Calculated properties

| crystal | space group | system | functional | remark | result | observed |
|---|---|---|---|---|---|---|
| AgLi | #156 | V$_{Li}^{0}$ (site 1 of 2), 36-atom host supercell | PBE | - | density of states within about 0.4 eV of the Fermi level 0.322 states/eV per atom | - |
| S$_2$Se$_4$Sn$_3$ | #156 | - | SevenNet-l3i5+D3(BJ) (machine-learned potential) | - | shear modulus (Hill average) 15.72 GPa; Young's modulus (Hill average) 40.12 GPa; elastic constant C11 90.80 GPa; elastic constant C12 36.42 GPa; elastic constant C13 13.97 GPa; elastic constant C33 24.37 GPa | - |
| MgHg2 | I4/mmm | (100) surface, 3.9 Å film | PBE | - | work function 3.81 eV | - |
| GeO$_{16}$Si$_6$Sn | #12 | - | PBE | - | formation energy -2.29 eV/atom | - |
| BiSbSeTe$_2$ | #1 | V$_{Se}^{0}$ (3-fold site), 30-atom host supercell | PBE+D3(BJ) | - | calculated gap between filled and empty levels 0.193 eV | - |
| MgZnO2 | P3m1 | (11-20) surface, 4.9 Å film | PBEsol | - | electron affinity 3.45 eV | - |
| CdCuF$_4$ | #140 | - | PBE | - | lattice constant a 5.449 Å; lattice constant c 10.42 Å | a = 5.328, c = 10.32 Å (293 K, diffraction) |
| F$_2$HNa$_3$ | #12 | (001) surface, 19.0 Å thick | HSE06@PBE | - | ionization energy 5.44 eV | - |
| Si$_7$Sn | #115 | P$_{Si}$ (site 3 of 4), 1 out of 28 | PBE | - | substitution energy 0.18 eV | - |
| C$_3$Si$_5$ | #215 | B$_{Si}$ (next to 4 Si), 1 out of 20 | LAK | - | calculated gap between filled and empty levels 0.000 eV | - |
| S$_3$Se$_3$Sn$_2$Zr | - | free-standing 2D crystal | r2SCAN | - | mean electron effective mass 0.58 m_e | - |
| O$_6$SnSr$_2$Zr | #87 | V$_{Sr}^{0}$, 30 atoms per supercell, pure elements as reference | optB88-vdW | doubtful: it includes the strain energy of another functional's geometry | formation energy 9.49 eV | - |